PET-MAD-S 1.6 (machine-learned potential) predicts that GaAlNP (space group No. 156) has a bulk modulus of 118 GPa.

As measured, SnSSe (alloy, P-3m1) has a band gap of 1.59 eV (nanostructure, diffuse reflectance). HSE06@PBE gives a SnSSe(1 1 0) slab (space group No. 74) (10.6 Å film) a calculated band gap of 1.36 eV.

SevenNet-l3i5 (machine-learned potential) predicts that Ti$_{2}$SnO$_{6}$ (space group No. 21) has a highest zone-centre vibration of the computed cell of 943.7 cm⁻¹.

GGA-PBEsol gives a neutral H interstitial in Se (space group P3121) (27-atom cell, from the pure elements) a formation energy of 0.98 eV.

vdW-DF-C09 gives a neutral P vacancy in cubic aluminium phosphide (54-atom cell, P-rich) (remark: doubtful: it includes the strain energy of another functional's geometry) a formation energy of 4.00 eV.

Experiment gives BaCu (P63/mmc) a work function of 2.5 eV. r²SCAN predicts that a BaCu(10$\bar{1}$0) slab (space group No. 194) (11.6 Å film) has a work function of 2.64 eV.

HSE06@PBE predicts that ordered MgSe$_{0.75}$Te$_{0.25}$ (space group No. 156) has a calculated widest gap near the Fermi level of 2.466 eV and a calculated gap between filled and empty levels of 2.466 eV.

r²SCAN gives a sheet of WS2 a lattice constant a of 3.183 Å, a mean distance to the nearest neighbour of 2.410 Å, a height between the outermost atoms of 3.120 Å and a mean distance from S to its 3 nearest neighbours of 2.410 Å.

GGA-PBE gives the (001) surface of thenardite (Na2SO4) (space group Fddd) (12.5 Å film) a surface energy of 0.29 J/m².

DFT-LDA gives CrGaO$_{3}$ (space group No. 161) a largest spin moment on one atom of 3.025 μB.

As measured, K (Im-3m) has a plasma energy of 3.72 eV (bcc, optical). GGA-PBEsol gives body-centered cubic potassium metal a density of states within about 0.4 eV of the Fermi level of 0.766 states/eV per atom, a Drude plasma energy (mean over directions) of 4.281 eV and a resistivity times mean free path, ρλ (mean over directions) of 21.30 10⁻¹⁶ Ω m².

GGA-PBEsol predicts that an InGa$_{2}$N$_{3}$(1 1 0) slab (space group No. 36) (9.9 Å film) has a mean distance to the nearest neighbour of 1.941 Å, a distance between the film's outermost nuclei of 8.277 Å and a shortest distance between two atoms of 1.840 Å.